Calculations on alpha-Fe2O3 in R-3c with r²SCAN+U+rVV10 yield an atomic volume of 10.1 Å^3/atom. When Fe2O3 (R-3c) is measured, the volume is 10.06 Å³/atom (diffraction).